DFT (LDA) gives C substituting for N (site 2 of 7) in Al4B4N7As [Pm] (7.14% C) (remark: doubtful: the k-mesh, or the interpolation on it, may be too coarse) a density of states within about 0.4 eV of the Fermi energy of 0.038 states/eV per atom. PBE+D3(BJ) gives indium(II) sulfide [P63/mmc] a lattice parameter a of 3.868 Å and a c of 16.20 Å. SevenNet-0+D3(BJ) (machine-learned potential) predicts that In3Ga2Sb5 [C2] (remark: without LO-TO splitting) has a highest phonon wavenumber at q = 0 (without LO–TO splitting) of 184 1/cm. hybrid DFT (HSE06) predicts that the (11-20) SnGeSeTe surface [R3m] (10.6 Å thick) has an E_vac − E_VBM of 4.98 eV. DFT (PBE) predicts that YMn6Sn2Si2Ge2 [P6/mmm] has a cell volume per atom of 15.2 Å³/atom. DFT (PBEsol) predicts that V2TaNbO8 [Imm2] has an average distance between Ta and its 6 nearest neighbours of 1.993 Å. hybrid DFT (HSE06) predicts that a sheet of SnO has a calculated energy gap of 3.35 eV. DFT (LDA) predicts that CoNi2SiGe5 [Imm2] (remark: doubtful: it includes the strain energy of another functional's geometry) has a ΔHf of -0.26 eV atom⁻¹. DFT (PBE) predicts that the (11-20) GaAlB2N4 surface [P3m1] (7.2 Å thick) has a nearest-neighbor distance averaged over all atoms of 1.604 Å, a height difference between the highest and lowest nuclei in the film of 6.115 Å and a closest atom–atom distance of 1.433 Å. revTPSS predicts that a neutral O interstitial in Mg3Zn5S4Se4 [Pm] (32-atom cell, from the pure elements) (remark: doubtful: it includes the strain energy of another functional's geometry) has a defect formation energy of -0.64 eV. PBE0@PBE gives the (0001) α-quartz germanium oxide surface [P3221] (5.7 Å thick) an EA of 5.13 eV. PBE+D3(BJ) gives a sheet of 1T-TaS2 [P-3m1] (4 layers) a density of states within about 0.2 eV of the Fermi energy of 0.487 states/eV per atom. DFT (r2SCAN) gives platinum substituting for palladium (Pt_Pd) in PdPb2 [I4/mcm] (x_Pt = 25%) a lattice parameter a of 6.952 Å, a c of 5.895 Å, a ⟨d⟩ from the doped site to its 10 NNs of 2.979 Å and a volumetric strain based on volume per atom of 0.161 %. DFT (PBE) gives ferroelectric lithium metatantalate a cell volume per atom of 10.8 Å³/atom. In experiments on it, the volume is 10.57 Å³/atom (293 K, diffraction). DFT (PBEsol) gives the (100) Hf2PbSi surface [Pmn21] (5.9 Å thick) an electron work function of 4.30 eV. vdW-DF-cx predicts that the (101) dizirconium silicide surface [I4/mcm] (6.2 Å thick) has a density of states within about 0.2 eV of the Fermi energy of 1.024 states/eV per atom.